Computed values

Experiment gives AlNi3 (Pm-3m) a saturation moment per atom of 0.0563 μB (magnetization measurement). Calculations on gamma′-AlNi3 (Pm-3m) with DFT-HSE06 yield a magnetic moment of 0.30 μB/atom.
Calculations on VTiO4 (I-4m2) (+1.5% (001) biaxial strain) with DFT-PBEsol yield a magnetic moment of 0.15 μB/atom.
With GAM, we obtain for FeNbBC (P4/nmm) a magnetic moment of 0.49 μB/atom.
With rMS-RPBEl, we obtain for GaFe3Ge2 (P6/mmm) a magnetic moment of 0.80 μB/atom.
With MGGAC, we obtain for Ga5FeOs4 (P4/mmm) a magnetic moment of 0.27 μB/atom.
With DFT-r2SCAN, we obtain for Co7Mo6 mu phase (uniaxial ε_[0001] = +2.4%, ε⊥ = 0) a magnetic moment of 0.94 μB/atom.
With DFT-PBEsol, we obtain for NiFe6Ge (P4/mmm) a magnetic moment of 1.77 μB/atom.
With DFT-PBEsol, we obtain for Cu2PtMn (I4/mmm) (up-up-down spin configuration) a magnetic moment of 0.34 μB/atom.
Calculations on Rh2CoSe4 (C2/m) with BEEF-vdW yield a magnetic moment of 0.12 μB/atom.
With PBEsol+SOC, we obtain for VTe2 (Pnnm) (remark: not the ground state) a magnetic moment of 0.00 μB/atom.
Calculations on BiCrSe2 (R-3m) with HISS yield a magnetic moment of 0.00 μB/atom.
Calculations on HgFeO (C2/m) (spins antiparallel between neighbouring (010) planes) with r²SCAN-L yield a magnetic moment of 0.00 μB/atom.
With DFT-PBEsol, we obtain for SnPt2Np2 (P4/mbm) a magnetic moment of 1.46 μB/atom.
With DFT-PBEsol, we obtain for Mn4Se3S (P-43m) (with the lattice vectors of Mg4Se3S) a magnetic moment of 2.48 μB/atom.
With r²SCAN+SOC, we obtain for Sn3VSe8 (P-3m1) a magnetic moment of 0.10 μB/atom.
With MS-B86bl, we obtain for Pd3Pt2CoMn2 (Amm2) (P = 20 GPa) a magnetic moment of 1.33 μB/atom.
With DFT-PBEsol, we obtain for Mn2Ge (P6_3/mmc) a magnetic moment of 1.36 μB/atom.
In experiments on unstrained GaFeMnV (alloy, disordered L2_1-type Heusler, Fe/Mn mixed 50:50, Fm-3m), the saturation moment per atom is 0.23 μB (5 K, isothermal magnetization). With MS-B86bl, we obtain for GaFeMnV (F-43m) (+3.6% [111] uniaxial strain) (remark: doubtful) a magnetic moment of 0.24 μB/atom.
With DFT (LDA), we obtain for SnNiCo2 (P4/mmm) (remark: doubtful: it relaxed to a cell whose proportions differ from the given one's by over 8%) a magnetic moment of 0.48 μB/atom.
With DFT-HSE06, we obtain for Sr2NiSeO6 (I4/m) (remark: not the ground state) a magnetic moment of 0.20 μB/atom.
Calculations on TiSc4Se3 (Cmmm) with DFT-PBEsol (remark: not the ground state) yield a magnetic moment of 0.37 μB/atom.
With DFT-HSE06, we obtain for TiWMoCo (Imm2) (+0.5% uniaxial strain along [010]) a magnetic moment of 0.39 μB/atom.
With DFT-PBEsol, we obtain for RhFe4Cr (F-43m) (remark: doubtful) a magnetic moment of 0.91 μB/atom.
With DFT-PBEsol, we obtain for Cu3Co4Fe (Pmmm) (+3% (100) biaxial strain) a magnetic moment of 1.16 μB/atom.
Calculations on UCo5Si3 (P4/mmm) (+2.25% biaxial strain in the (001) plane, other dimensions held) with AM05 (remark: doubtful: a control may not isolate what it is meant to, or may not be quite as described) yield a magnetic moment of 0.65 μB/atom.
With DFT-PBEsol, we obtain for CuScF6 (R-3m) a magnetic moment of 0.25 μB/atom.
Calculations on Al8Fe4Gd (I4/mmm) with PBE+U yield a magnetic moment of 0.13 μB/atom.
Calculations on Ni5Co (C2/m) with DFT-PBEsol yield a magnetic moment of 0.79 μB/atom.
With DFT-PBEsol, we obtain for MnCuSn (I4mm) (at 8 GPa) a magnetic moment of 1.03 μB/atom.
With DFT-PBEsol, we obtain for Ti2FeSi2 (P4/mbm) (+0.5% (100) biaxial strain) a magnetic moment of 0.16 μB/atom.
Calculations on Ce2AgAuSi2 (P3m1) (-3% uniaxial strain along [1-100]) with mBEEF (remark: doubtful: the cells may be in different spin or electronic states, so their differences needn't come from the stated change) yield a magnetic moment of 0.36 μB/atom.
Calculations on Ni3Co3FeMn (P4mm) (+1.2% (001) biaxial strain) with DFT (LDA) yield a magnetic moment of 1.20 μB/atom.